Simulation summary

compound & symmetry & system & functional & remark & result & measured \\
\hline
cadmium zinc tin oxide CdZnSn$_{2}$O$_{6}$ & No. 146 & - & SevenNet-l3i5 (machine-learned potential) & - & c$_{44}$ 20.72 GPa; Poisson's ratio (Hill) 0.370; polycrystalline longitudinal elastic wave velocity v$_{l}$ 5.185 km/s; transverse wave speed c$_{T}$ in a polycrystalline solid 2.357 km/s; Debye temperature from elastic constants 338.8 K & - \\
InTaO$_{4}$ (indium tantalate) & No. 13 & on the lattice of GdTaO4 & GGA-PBE & - & lowest optical phonon frequency at Γ (imaginary shown as negative) 86.31 1/cm & - \\
cesium rubidium titanium chloride CsRbTiCl$_{6}$ & No. 216 & - & r²SCAN & doubtful: it includes the strain energy of another functional's geometry & formation enthalpy -2.1 eV atom⁻¹ & - \\
hexagonal silver oxide & No. 164 & -2% uniaxial strain along [11-20] & PET-MAD-S 1.6 (machine-learned potential) & - & mean atomic volume 14 Å³/atom & unstrained Ag2O (Pn-3m): volume 17.98 Å³/atom (diffraction) \\
zinc carbide ZnC$_{6}$ & No. 191 & - & LDA & - & mean atomic volume 14 Å³/atom & - \\
Ni$_{2}$PAsSe$_{6}$ & No. 8 & - & rev-vdW-DF2 & - & formation enthalpy -0.1 eV atom⁻¹ & - \\
CoPtAl$_{5}$ intermetallic & No. 8 & - & MACE-MPA-0 (machine-learned potential) & - & formation enthalpy -0.4 eV atom⁻¹ & - \\
PtSe2 & - & sheet & r²SCAN & - & IP 6.0 eV & - \\
AlAs (aluminum arsenide) & - & -3% biaxial strain in the (001) plane & PBE+D3 & - & lowest optical phonon frequency at Γ (imaginary shown as negative) 366.5 1/cm & - \\
NbZrTi2O8 & Imm2 & - & GGA-PBE & - & largest on-site spin moment 0.273 μ_B & - \\
Al$_{2}$NP & No. 115 & +2.4% biaxial strain in the (110) plane & GGA-PBE & doubtful & mean density of states in a window of roughly ±0.2 eV centred on E$_{F}$ 0.090 states/eV per atom & - \\
NiLiGe$_{3}$O$_{8}$ & No. 7 & - & PBE+U & - & calculated lowest unoccupied minus highest occupied band energy on the Brillouin-zone sampling grid (can exceed the band gap, 0 if smaller than 0.1 eV) 2.08 eV & - \\
zirconium tantalum niobium nitride ZrTaNbN$_{3}$ & No. 44 & - & GGA-PBE & - & first-shell Nb bond distance (max.) 2.318 Å & - \\
CsRbMg2I6 & P-6m2 & - & LDA & - & average electron effective mass 0.48 mₑ & - \\
NiCoGeSi & No. 25 & +2.4% uniaxial strain along [001] & SCAN & - & mean density of states in a window of roughly ±0.2 eV centred on E$_{F}$ 0.486 states/eV per atom; average v$_{F}$ 3.247 10⁵ m/s; E$_{strain}$ 5.605 meV/atom; axial stress under uniaxial loading (tensile positive) 5.996 GPa & - \\
strontium ruthenium tantalum oxide Sr$_{2}$RuTaO$_{6}$ & No. 123 & +1.6% biaxial strain in the (001) plane, other dimensions held & r²SCAN & - & avg. NN distance r$_{NN}$ 2.138 Å; minimum distance from Sr to its nearest neighbors 2.694 Å; first-shell Sr bond distance (max.) 3.015 Å & - \\